quaternary Heusler MnFeCoGa (F-43m): calculated and measured properties

Net moment
- calculated, WC: 0.762 μB/atom
- calculated, r²SCAN: 0 μB/atom
- calculated, LDA: 0.765 μB/atom
- calculated, PBEsol: 0.762 μB/atom
- calculated, PBEsol+SOC: 0.761 μB/atom
- calculated, LAK: 1.821 μB/atom
- calculated, OFR2: 1.209 μB/atom
- experiment: 0.8025 μB (saturation moment per atom, 5 K, SQUID magnetometry)

Lattice constant a
- calculated, r²SCAN: 5.775 Å
- experiment: 5.81 Å (powder XRD)
- experiment: 5.811 Å (300 K, powder X-ray diffraction)